Simulation summary

According to PBEsol, BaAg2Se2 (space group P-3m1) (remark: without LO-TO splitting) has a highest zone-center phonon of 163 cm-1. At the rVV10 level, W4Se5STe2 (space group P1) (remark: without LO-TO splitting) shows a highest zone-center phonon of 349 cm-1. According to r2SCAN, Ag2InSnSb2 (space group R3m, rhombohedral) (remark: without LO-TO splitting) has a highest zone-center phonon of 133 cm-1. At the PBEsol level, In3GaAlP5 (space group Cm, monoclinic) (at 6 GPa) (remark: without LO-TO splitting) shows a highest zone-center phonon of 462 cm-1. At the r2SCAN+D3(BJ) level, diphosphorus trisulfide (P2S3) (space group Pmn2_1, orthorhombic) (remark: without LO-TO splitting) shows a highest zone-center phonon of 513 cm-1. According to PET-OMat-S (machine-learned potential), MnRh2Al (space group Fm-3m) (remark: without LO-TO splitting) has a highest zone-center phonon of 295 cm-1. According to r2SCAN, beta-YDS (space group C2/m, monoclinic) (remark: without LO-TO splitting) has a highest zone-center phonon of 1082 cm-1. According to PET-OMat-S (machine-learned potential), TaW2Mo5 (space group I4/mmm, tetragonal) (remark: without LO-TO splitting) has a highest zone-center phonon of 257 cm-1. At the PBEsol level, Sr2ZnAsBi (space group P2_1/m, monoclinic) (remark: without LO-TO splitting) shows a highest zone-center phonon of 263 cm-1. At the PBEsol level, MoNi2 (space group Cmcm, orthorhombic) (remark: without LO-TO splitting) shows a highest zone-center phonon of 294 cm-1. At the r2SCAN level, Ta3WCo2 (space group Fmm2, orthorhombic) (-1.5% biaxial strain in the (001) plane) (remark: without LO-TO splitting) shows a highest zone-center phonon of 370 cm-1. At the HSEsol level, CdAlSiN3 (space group P2_1, monoclinic) (+3% biaxial strain in the (100) plane, other dimensions held) (remark: without LO-TO splitting) shows a highest zone-center phonon of 867 cm-1. At the r2SCAN+D3(BJ) level, GeSnS2Te2 (space group P3m1, trigonal) (remark: without LO-TO splitting) shows a highest zone-center phonon of 329 cm-1. At the PBEsol level, CdAu2GeS2Se2 (space group C2, monoclinic) (remark: without LO-TO splitting) shows a highest zone-center phonon of 356 cm-1. According to PBEsol, V4Cr (space group R-3m, rhombohedral) (+0.75% shear strain between [11-20] and [0001]) (remark: without LO-TO splitting) has a highest zone-center phonon of 280 cm-1. At the PBEsol level, YSc3In2N6 (space group P3m1) (+4.5% biaxial strain in the (10-10) plane, other dimensions held) (remark: without LO-TO splitting) shows a highest zone-center phonon of 557 cm-1. According to MACE-MPA-0 (machine-learned potential), CrCu8 (space group I4/mmm, tetragonal) (remark: without LO-TO splitting) has a highest zone-center phonon of 213 cm-1. According to PBEsol, Ga2Al5P4As3 (space group R3m, rhombohedral) (remark: without LO-TO splitting) has a highest zone-center phonon of 454 cm-1. At the optB88-vdW level, rock-salt InN (space group Fm-3m) (remark: without LO-TO splitting) shows a highest zone-center phonon of 236 cm-1. In experiments on InN (F-43m), the highest zone-centre phonon is 457 cm⁻¹ (film, Raman scattering). According to SG4, NaCuC2 (space group P4/mmm, tetragonal) (remark: without LO-TO splitting) has a highest zone-center phonon of 1973 cm-1. At the HSE06 level, Ni3Ga2Zn (space group P-3m1, trigonal) (remark: without LO-TO splitting) shows a highest zone-center phonon of 233 cm-1. At the HSE12s level, wurtzite magnesium telluride (+1.5% biaxial strain in the (0001) plane) (remark: without LO-TO splitting) shows a highest zone-center phonon of 259 cm-1. At the HSE06 level, VMoSi2C4 (space group P3m1) (at 4 GPa) (remark: without LO-TO splitting) shows a highest zone-center phonon of 838 cm-1. According to HSE06, PbSnS2 (space group P4/mmm, tetragonal) (remark: without LO-TO splitting) has a highest zone-center phonon of 117 cm-1. At the r2SCAN level, CdMgSSe (space group R3m, rhombohedral) (remark: without LO-TO splitting) shows a highest zone-center phonon of 365 cm-1. According to PBEsol, ScCo2Pb (space group Fm-3m, cubic) (remark: without LO-TO splitting) has a highest zone-center phonon of 244 cm-1. According to PBEsol, CsAuZnSe2 (space group Cmme) (+3.38% shear strain between [001] and [100]) (remark: without LO-TO splitting) has a highest zone-center phonon of 230 cm-1. According to MACE-MPA-0 (machine-learned potential), TiAgB (space group Cmcm, orthorhombic) (+2.4% biaxial strain in the (100) plane) (remark: without LO-TO splitting) has a highest zone-center phonon of 769 cm-1. According to LDA, AuZnIn (space group F-43m, cubic) (remark: without LO-TO splitting) has a highest zone-center phonon of 154 cm-1. At the rVV10 level, ordered Zr1.5Ti1.5Te2 (space group Amm2, orthorhombic) (remark: without LO-TO splitting) shows a highest zone-center phonon of 234 cm-1. At the PET-OMat-S (machine-learned potential) level, InGa3Al4Sb8 (space group R3m, rhombohedral) (remark: without LO-TO splitting) shows a highest zone-center phonon of 314 cm-1. At the r2SCAN+D3(BJ) level, 3R-tantalum(IV) sulfide (+2% biaxial strain in the (0001) plane) (remark: without LO-TO splitting) shows a highest zone-center phonon of 402 cm-1. Experiment gives unstrained TaS2 (2H, P63/mmc) a highest zone-centre phonon of 400 cm⁻¹ (Raman spectroscopy).